Simulation summary

compound	symmetry	case	functional	remark	result	experiment
B3 AlSb	-	-	GW (G₀W₀@PBEsol)	-	theoretical smallest direct gap 2.025 eV	smallest direct gap = 2.22 eV (single crystal, 300 K, p-type, electroreflectance)
TiPBr	P-6m2, hexagonal	under biaxial strain of +0.75% in the (0001) plane	rVV10	without LO-TO splitting	highest Γ-point phonon frequency 412 cm-1	-
NaSbO2	P4mm	+2% biaxial strain in the (110) plane	AM05	-	theoretical smallest direct gap 1.389 eV	-
TaNb5C2N4	C2/m, monoclinic	-	DFT (PBE)	-	volume per atom 11.0 Å³/atom	-
ZrGeO4	Cmmm, orthorhombic	-	rigid-ion Morse (force field)	-	volume per atom 11.1 Å³/atom	ZrGeO4 (I41/a): volume = 10.41 Å³/atom (diffraction)
NiO	-	2D form, isotropic in-plane strain of +0.75%	rigid-ion Morse (force field)	-	E_strain 2.328 meV/atom; mean in-plane 2D stress (positive = tensile) 1.212 N/m	-
SrCaS2	P4/mmm	-	DFT (r2SCAN)	-	mh* (harmonic average over directions) 0.542 m_0; isotropic shear modulus μ (Hill approximation) 38.36 GPa; E_VRH 93.79 GPa; elastic stiffness c11 104.7 GPa; elastic stiffness c12 43.05 GPa	-
BaAl2ZrO6	R32	-	DFT (PBEsol)	-	formation energy -3.03 eV/atom	-